{"formula": "zinc-blende ZnS", "sg": "F-43m", "case": "at 6 GPa", "xc": "PBEsol+D3", "volume per atom [Å^3/atom]": 18.0, "experiment": "ZnS (F-43m) at ambient pressure: volume 19.09 Å³/atom (diffraction)"}
{"formula": "ordered CuIn₀.₅Al₀.₅O₂", "sg": "R3̄m", "xc": "PET-OMat-S+D3(BJ) (machine-learned potential)", "lowest optical phonon frequency at Γ (imaginary shown as negative) [cm-1]": 43.75}